Simulation summary

Ga4SiO4 (space group No. 82) / DFT (PBEsol) / mean electron effective mass 0.17 electron masses
TiZrSi2 (space group No. 26) / DFT (PBEsol) / density of states within about 0.2 eV of the Fermi level 0.299 states/eV per atom / shear modulus (Hill average) 98.34 GPa / Young's modulus (Hill average) 242.7 GPa / energy relative to the Pmn21 structure 22.64 meV/atom / Poisson's ratio (Hill average) 0.234 / longitudinal speed of sound in a polycrystal 7.475 km/s
InZn2Hf3 (space group No. 123) / hybrid DFT (HSE06) / density of states within about 0.2 eV of the Fermi level 0.628 states/eV per atom / shear modulus (Hill average) 45.49 GPa / Young's modulus (Hill average) 119.6 GPa / elastic constant C11 141.4 GPa / elastic constant C12 97.80 GPa / elastic constant C13 86.26 GPa
GaAl3P2Sb2 (space group No. 5) / DFT (PBEsol) / Vickers hardness (empirical estimate) 5.618 GPa / longitudinal speed of sound in a polycrystal 5.486 km/s / transverse speed of sound in a polycrystal 3.087 km/s / elastic Debye temperature 353.3 K
Ru2PdAl3 (space group Cmmm) / SevenNet-l3i5 (machine-learned potential) / formation energy -0.80 eV per atom
RbLiMgSe2 (space group I-4m2) / vdW-DF-cx / lowest optical phonon at the zone centre (negative if imaginary) 53.52 cm⁻¹
BiAgCs2Br6 (space group No. 225), under biaxial strain of +1.5% in the (001) plane / DFT (r2SCAN) (remark: without LO-TO splitting) / highest zone-center phonon frequency 171 cm⁻¹ [experimental value: unstrained BiAgCs2Br6 (Fm-3m): highest zone-centre phonon = 175 cm⁻¹ (single crystal, Raman spectroscopy at 532 nm)]
SbScF6 (space group R-3) / PET-MAD-S 1.6+D3(BJ) (machine-learned potential) (remark: doubtful: it relaxed to a cell whose proportions differ from the given one's by over 8%) / bulk modulus 19 GPa